First-principles data

Within PBEsol, hexagonal AlO4V (space group #186) is found to have a calculated smallest direct gap of 3.377 eV. Within PBEsol, SrZrO2Te (space group P4/mmm) is found to have a volume of 20.8 Å³ per atom. BN (space group P-6m2) was studied in rVV10, where its volume equals 9.1 Å³ per atom. As measured, BN (F-43m) has a volume of 5.91 Å³/atom (diffraction). CaC2-type BaO2 (ε_biax = -1% in the (110) plane) was studied in PBE, where its lowest optical phonon at the zone centre (negative if imaginary) equals 116.6 cm⁻¹, its mean electronic relative permittivity equals 3.549 and its long-wavelength refractive index (mean over directions) equals 1.884. When unstrained BaO2 (I4/mmm) is measured, the refractive index is 1.85 (at 589 nm, greatest principal value).